Computed values

We ran r2SCAN on NbBiSr2O6 in Pn-3 and found that its volume per atom is 14.9 A^3/atom.
We ran r2SCAN on Mo2Zr2C3 in C2/m and found that its second-order elastic constant C44 is 130 GPa, its second-order elastic constant C55 is 75.2 GPa, its second-order elastic constant C66 is 173 GPa, its second-order elastic constant C15 is 41.1 GPa, its second-order elastic constant C25 is -14.6 GPa and its second-order elastic constant C35 is 48.3 GPa.
We ran r2SCAN on LiRbSi2O5 in P2_1 and found that its electric field gradient (EFG) V_zz at rubidium nuclei is 4.68 ×10²¹ V/m², its η of the EFG at Rb is 0.89, its Rb quadrupolar coupling constant C_Q (absolute value) is 15.1 MHz, its highest pure quadrupole resonance frequency of rubidium is 8.50 MHz, its electric field gradient (EFG) V_zz at lithium nuclei is 0.21 ×10²¹ V/m² and its η of the EFG at Li is 0.55.
When Al3Ag in P2/c is calculated with r2SCAN, the CIE L* is 91, the redness (a*) is -1, the b* value is 1 and the CIELAB chroma is 2.
When Sn2Zn2Na3Rb in Pm is calculated with HSE06, the calculated energy band gap is 0.20 eV.
We ran r2SCAN on ZnIr5Sc2B2 in P4/mbm and found that its ω_p is 3.02 eV, its rms band velocity at the Fermi level is 3.84 ×10⁵ m/s, its ρλ is 23.4 ×10⁻¹⁶ Ω m², its lowest free-carrier plasma energy is 2.50 eV, its ω_p,max is 3.85 eV and its product of bulk resistivity and mean free path (ρ_0λ) along the optimal axis is 17.3 ×10⁻¹⁶ Ω m².
We ran r2SCAN on MgZr2Zn2 in P4/mbm and found that its 4d orbital population per Zr atom (occupied states) is 3.6, its Zr 4d-band center vs. E_F (occupied states) is -1.40 eV, its 3d orbital population per Zn atom (occupied states) is 9.9 and its Zn 3d-band center vs. E_F (occupied states) is -7.25 eV.
When Ra2MnSi2O7 in P-421m is calculated with r²SCAN+U, the net spin moment is 0.00 Bohr magnetons per atom.
We ran HSE06 on K3NaIrO6 in R-3c and found that its calculated minimum direct band gap is 1.34 eV.
We ran r²SCAN+rVV10 on Bi4KS6 in Cmcm and found that its enthalpy of formation is -0.57 eV atom⁻¹.
When Cu3Pd8 in C2/m is calculated with r2SCAN, the enthalpy of formation is -0.06 eV atom⁻¹.
When PbZr0.5Ti0.5O3 (alloy, P4mm) is measured, the refractive index is 2.54 (film, ellipsometry at 633 nm). When PbZr0.5Ti0.5O3 (perovskite, P4mm) is measured, the electronic permittivity is 5.64 (film, spectroscopic ellipsometry). We ran r²SCAN shifted to the HSE06 gap on lead zirconate titanate 50/50 in Pm and found that its n(0) is 2.35, its high-frequency relative permittivity is 5.54, its optical constant n at 589 nm is 2.44, its long-wavelength birefringence is 0.049, its optical birefringence at 589 nm is 0.059 and its Abbe number is 22.